Simulation summary

Within PBEsol, tetragonal Al2CuRh in P4/mmm is found to have a unit-cell edge length a of 2.971 Å, a cell length c of 5.959 Å, a density of 6.957 g/cm³, a mean nearest-neighbor separation of 2.574 Å and a minimum nearest-neighbour distance of 2.573 Å.
Within PBE, a C(N) center (next to 2 Ge) in monoclinic LiNaGe2Si2N6 in Cm (x_C = 16.7%) is found to have a unit-cell edge length a of 5.599 Å, a cell parameter along the b axis of 9.867 Å, a cell length c of 5.043 Å, an average bond length at the dopant site (2 nearest neighbors) of 1.879 Å and a lattice volume change on a per-atom basis of 2.586 %.
trigonal Zn2CdS2Se in P3m1 was studied in PBEsol, where its unit-cell edge length a equals 3.958 Å and its cell length c equals 9.768 Å.
Within rev-vdW-DF2, a P(Te) center (next to 3 Sb) in trigonal GST225 (x_P = 20%) is found to have a unit-cell edge length a of 4.127 Å, a cell length c of 16.91 Å, an average bond length at the dopant site (3 nearest neighbors) of 2.711 Å and a lattice volume change on a per-atom basis of -8.063 %.
Within PBE, monoclinic Cd2Ba3Sb4 in C2/m is found to have a unit-cell edge length a of 18.14 Å, a cell parameter along the b axis of 4.921 Å, a cell length c of 7.841 Å, a density of 5.750 g/cm³, a mean nearest-neighbor separation of 3.138 Å and a ∠(a, c) of the conventional cell of 112.0 deg. In experiments on Cd2Ba3Sb4 (C2/m), a = 17.835, b = 4.867, c = 7.684 Å (120 K, X-ray diffraction, on the paper's own axes).
Within r²SCAN, Au substituting for Ag in Na3AgIn2 in Fd-3m (1 in 4) is found to have a unit-cell edge length a of 13.61 Å, an average bond length at the dopant site (6 nearest neighbors) of 2.921 Å and a lattice volume change on a per-atom basis of -0.665 %.
Within PBE+D3(BJ), hexagonal NbMoS2Se2 in P-6m2 is found to have a unit-cell edge length a of 3.276 Å and a cell length c of 12.34 Å.
Within PBEsol, HfZrO4 in P21/m is found to have a unit-cell edge length a of 5.153 Å, a cell parameter along the b axis of 3.570 Å, a cell length c of 7.137 Å, a density of 8.439 g/cm³, a mean nearest-neighbor separation of 2.064 Å and a ∠(a, c) of the conventional cell of 90.00 deg.
A Sb(Te) center (site 1 of 3) in trigonal Mo4S2Se3Te3 in P3m1 (1/9 substitution) was studied in rev-vdW-DF2, where its unit-cell edge length a equals 3.337 Å, its cell length c equals 26.57 Å, its average bond length at the dopant site (3 nearest neighbors) equals 2.803 Å and its lattice volume change on a per-atom basis equals -0.527 %.
epsilon-dititanium nitride was studied in PBE, where its unit-cell edge length a equals 4.954 Å, its cell length c equals 3.035 Å, its density equals 4.892 g/cm³, its mean nearest-neighbor separation equals 2.080 Å and its minimum nearest-neighbour distance equals 2.080 Å. When it is measured, a = 4.94, c = 3.03 Å (ε, tetragonal) and the density is 4.913 g/cm³ (X-ray density).
A Br(S) center (next to 3 V) in hexagonal VWS4 in P-6m2 (1/16 substitution) was studied in PBE+D3(BJ), where its unit-cell edge length a equals 3.153 Å, its cell length c equals 11.99 Å, its average bond length at the dopant site (3 nearest neighbors) equals 2.543 Å and its lattice volume change on a per-atom basis equals 1.442 %.
Within PBE, SnGe4C in P3m1 is found to have a unit-cell edge length a of 3.922 Å and a cell length c of 9.859 Å.
Within PBEsol, orthorhombic W3NbSi3Ge in Pmm2 is found to have a unit-cell edge length a of 2.728 Å, a cell parameter along the b axis of 4.847 Å, a cell length c of 9.060 Å, a density of 11.11 g/cm³, a mean nearest-neighbor separation of 2.607 Å and an avg. distance from Nb to its 12 NNs of 2.802 Å.
Within PBE+D3(BJ), montroydite (HgO) in Pnma is found to have a unit-cell edge length a of 6.716 Å, a cell parameter along the b axis of 5.574 Å and a cell length c of 3.618 Å. Experimentally, it has a = 6.613, b = 5.521, c = 3.522 Å (diffraction, on the paper's own axes).
A Te(Br) center in cubic ordered NaBr0.75Cl0.25 in Pm-3m (x_Te = 8.33%) was studied in PBE, where its unit-cell edge length a equals 6.012 Å, its average bond length at the dopant site (6 nearest neighbors) equals 3.125 Å and its lattice volume change on a per-atom basis equals 2.324 %.
A N(C) center (site 2 of 3) in trigonal SiGe5C6 in P31m (1/18 substitution) was studied in r²SCAN, where its unit-cell edge length a equals 5.551 Å, its cell length c equals 5.246 Å, its average bond length at the dopant site (4 nearest neighbors) equals 2.002 Å and its lattice volume change on a per-atom basis equals 0.158 %.
A Te(Br) center in a sheet of titanium(III) bromide (x_Te = 16.7%) was studied in PBE, where its unit-cell edge length a equals 6.547 Å, its z_max − z_min of the atomic positions equals 3.401 Å, its average bond length at the dopant site (2 nearest neighbors) equals 2.631 Å and its ΔA_atom/A_atom equals 1.463 %.
Within r²SCAN, a P(Si) center (site 4 of 7) in monoclinic ordered Ge0.125Si0.875 in Pm (x_P = 7.14%) is found to have a unit-cell edge length a of 6.282 Å, a cell parameter along the b axis of 3.841 Å, a cell length c of 6.689 Å, an average bond length at the dopant site (4 nearest neighbors) of 2.358 Å and a lattice volume change on a per-atom basis of -1.053 %.
Within PBE, cubic trinickel aluminide in Fm-3m is found to have a unit-cell edge length a of 5.672 Å, a density of 7.390 g/cm³, a mean nearest-neighbor separation of 2.456 Å and an avg. distance from Ni to its 8 NNs of 2.456 Å. When Ni3Al (Pm-3m) is measured, the density is 7.5 g/cm³.
trigonal Ge3Sc6Sb6AsTe20 in P31m was studied in rVV10, where its unit-cell edge length a equals 7.365 Å and its cell length c equals 23.78 Å.
Within PBE, trigonal MoTaN2 in P-3m1 is found to have a unit-cell edge length a of 2.892 Å, a cell length c of 5.783 Å, a density of 12.09 g/cm³, a mean nearest-neighbor separation of 2.205 Å and a minimum nearest-neighbour distance of 2.202 Å.
Within PBE, monoclinic Zn3Hg2S3Se2 in Cm is found to have a unit-cell edge length a of 7.030 Å, a cell parameter along the b axis of 4.067 Å, a cell length c of 17.06 Å, a density of 5.853 g/cm³, a mean nearest-neighbor separation of 2.439 Å and an avg. distance from S to its 4 NNs of 2.468 Å.
Within PBEsol, tetragonal NiCuSrAs2 in I-4m2 is found to have a unit-cell edge length a of 4.138 Å, a cell length c of 10.33 Å, a density of 6.752 g/cm³, a mean nearest-neighbor separation of 2.569 Å and a minimum nearest-neighbour distance of 2.404 Å.
Within PBEsol, tetragonal NiPdGe in P4/nmm is found to have a unit-cell edge length a of 3.582 Å and a cell length c of 6.209 Å. In the lab, it shows a = 3.595, c = 6.272 Å (PbFCl type, X-ray diffraction).